Calculated properties

crystal, space group, method, remark, result, expt.
YPd₆Ga₄, P-6m2, r²SCAN, -, mass density 9.38 g cm⁻³; decomposition energy ΔEd (compound minus competing phases) -25 meV per atom; E_coh 4.43 eV/atom; density of states at the Fermi energy 0.50 per eV per atom, -
Be5Te3Se2, C2, r²SCAN+rVV10, -, average volume per atom 20.1 Å3/atom, -
HfCrB4, Pbam, r²SCAN, the magnetic order is undecided, largest local moment 1.16 μB; saturation magnetisation μ_0M_s 0.27 T; magnitude of the spin polarisation P at the Fermi energy 24 %; E(lowest non-FM order) − E(FM) 1 meV per magnetic atom, -
BaMn3O6, P21/c, r²SCAN, -, E_form -2.33 eV/atom, -
scheelite-type barium molybdate, -, r²SCAN, -, average volume per atom 16.8 Å3/atom, "volume = 16.67 Å³/atom (298 K, diffraction)"
Pd₄AlSi, Pmc2₁, r²SCAN, -, average volume per atom 14.3 Å3/atom, -
AgIn5O8, F-43m, r²SCAN+rVV10, -, shear modulus of elasticity 32 GPa; Young's modulus (Y) 89 GPa, -
CuZn₂AlSe₄ (102) surface, I-42m, r²SCAN, -, "r2SCAN E_ads(H₂, molecular) -0.06 eV", -
Ba₃WN₄, Pbca, r²SCAN, -, E_form -1.14 eV/atom, -
BeIn₂GeN₄, Pmn2₁, "the study of doping limits (r²SCAN+rVV10, against HSE06's band edges)", -, p-type Fermi level limit above Ev 1.25 eV; n-type doping limit below the conduction band minimum -0.99 eV, -
Pr₂ZnBi₄ (113) surface, P-4m2, r²SCAN+rVV10, -, specific surface energy 0.83 J m-2, -
barium zincate, P3₁21, an optimally tuned hybrid (PBE-based), -, SR exact-exchange weight from optimal tuning 24.3 %; Wannier spread Ω of the orbital used for tuning 1.55 Å², -
Sn₁₆Sb(BF₄)₇F₂₈, Cm, r²SCAN+rVV10, -, average volume per atom 15.6 Å3/atom, -
Dy5Si2BO13, P21/m, r²SCAN, -, mass density 7.33 g cm⁻³; decomposition energy ΔEd (compound minus competing phases) 4 meV per atom, -
Zr₅Sn₃O (11-22) surface, P6₃/mcm, r²SCAN, -, work function φ 3.80 eV, -
SrGaN, P4/nmm, r²SCAN, -, shear modulus of elasticity 19 GPa; Young's modulus (Y) 51 GPa, -